We ran r²SCAN on eta-MgZn$_{2}$ and found that its shear modulus is 42 GPa and its Young's modulus is 107 GPa. As measured, it has a shear modulus of 32.6 GPa (single crystal, Hill average of measured single-crystal elastic constants) and a Young's modulus of 68.65 GPa (hexagonal Laves, polycrystal).
When hexagonal HfRhGe (P$\bar{6}$2m) is calculated with r²SCAN, the shear modulus is 82 GPa and the Young's modulus is 216 GPa.